First-principles data

[HSE06 hybrid DFT] SrBeSbH (P3m1, no. 156): lattice constant a = 4.223 Å, lattice constant c = 4.920 Å, density = 4.795 g/cm³, mean distance to the nearest neighbour = 1.980 Å, shortest distance from Sr to its first shell of neighbours = 2.488 Å, longest distance from Sr to its first shell of neighbours = 2.488 Å
[DFT (PBEsol)] WC-type niobium nitride (P-6m2, no. 187): lattice constant a = 2.935 Å, lattice constant c = 2.857 Å, density = 8.331 g/cm³, mean distance to the nearest neighbour = 2.216 Å [measured: a = 2.95 Å (WC type, Nb-rich limit of homogeneity range); NbN (NaCl type, Fm-3m): density = 8.4 g/cm³]
[r2SCAN meta-GGA] RbBa2TaO5 (rubidium barium tantalum oxide) (Immm, no. 71), (010)-plane biaxial strain: +0.8%: lattice constant a = 4.092 Å, lattice constant b = 6.490 Å, lattice constant c = 12.18 Å, density = 6.379 g/cm³, mean distance to the nearest neighbour = 2.283 Å, shortest distance from Ba to its first shell of neighbours = 2.666 Å
[r2SCAN meta-GGA] MgAs2 (magnesium arsenide) (I4_122, no. 98): lattice constant a = 7.937 Å, lattice constant c = 4.597 Å, density = 3.995 g/cm³, mean distance to the nearest neighbour = 2.529 Å, shortest distance from As to its first shell of neighbours = 2.460 Å, longest distance from As to its first shell of neighbours = 2.666 Å
[r2SCAN meta-GGA] Ti-W compound TiW2 (P-3m1, no. 164): lattice constant a = 4.458 Å, lattice constant c = 2.776 Å, density = 14.44 g/cm³, mean distance to the nearest neighbour = 2.719 Å, shortest distance from W to another atom = 2.702 Å
[r2SCAN meta-GGA] LaNiGe (lanthanum nickel germanide) (P-6m2, no. 187): lattice constant a = 4.129 Å, lattice constant c = 4.320 Å, density = 7.033 g/cm³, mean distance to the nearest neighbour = 2.662 Å
[HSE06 hybrid DFT] Ba2ScRuO6 (barium scandium ruthenium oxide) (Fm-3m, no. 225) (remark: not the ground state): lattice constant a = 8.111 Å, density = 6.431 g/cm³, mean distance to the nearest neighbour = 2.149 Å [measured: a = 8.121 Å (powder, combined neutron and synchrotron X-ray Rietveld refinement)]
[r2SCAN meta-GGA] BaCaBeSb2 (barium calcium beryllium antimonide) (Cmc2_1, no. 36), at 0.5 GPa: lattice constant a = 4.544 Å, lattice constant b = 17.92 Å, lattice constant c = 7.314 Å, density = 4.795 g/cm³, mean distance to the nearest neighbour = 2.905 Å, shortest distance from Be to its first shell of neighbours = 2.655 Å
[HSE06 hybrid DFT] ordered In0.25Ga0.5Al0.25As (Amm2, no. 38), -1% [100] uniaxial strain: lattice constant a = 4.051 Å, lattice constant b = 8.186 Å, lattice constant c = 11.65 Å, density = 4.994 g/cm³, mean distance to the nearest neighbour = 2.477 Å, shortest distance from Ga to its first shell of neighbours = 2.445 Å
[r2SCAN meta-GGA] HfSe (hafnium selenide) (P6_3/mmc, no. 194): lattice constant a = 3.450 Å, lattice constant c = 7.452 Å, density = 11.13 g/cm³, mean distance to the nearest neighbour = 2.727 Å, mean distance from Se to its 6 nearest neighbours = 2.727 Å
[DFT (PBEsol)] CdS (P63mc), at 3 GPa: lattice constant a = 4.059 Å, lattice constant c = 53.00 Å, density = 5.075 g/cm³, mean distance to the nearest neighbour = 2.485 Å, shortest distance from S to its first shell of neighbours = 2.485 Å, longest distance from S to its first shell of neighbours = 2.486 Å [measured: CdS (greenockite, hexagonal, P63mc) at ambient pressure: density = 4.82 g/cm³]
[r2SCAN meta-GGA] Ru-Au-Al compound Ru2AuAl3 (Cmmm, no. 65): lattice constant a = 4.207 Å, lattice constant b = 12.74 Å, lattice constant c = 3.109 Å, density = 9.569 g/cm³, mean distance to the nearest neighbour = 2.576 Å